Calculated properties

Hf4ZrSn2Sb2 in Cmcm, #63 / r2SCAN+rVV10 / formation enthalpy -0.59 eV/atom
EuTa2NbO6 in Immm, #71 / DFT (r2SCAN) / formation enthalpy -2.90 eV/atom
Ho3IO8 in R-3m, #166 / DFT-PBE / formation enthalpy -2.33 eV/atom
Cu2GeP2 in I-42d, #122, NSP calculation / DFT (r2SCAN) / formation enthalpy -0.03 eV/atom
B5SeS4 in C2/m, #12 / DFT (r2SCAN) / formation enthalpy -0.41 eV/atom
Ce2In4GaBi in I4/mmm / DFT (r2SCAN) / formation enthalpy -0.53 eV/atom
Co2SnGeTe2 in P21, #4 / DFT-PBE / formation enthalpy -0.18 eV/atom
GdIr2 in P63/mmc, #194 / DFT-PBE / formation enthalpy -0.77 eV/atom [experiment: GdIr2 (Fd-3m): formation enthalpy -210 kJ/mol (powder, direct synthesis calorimetry)]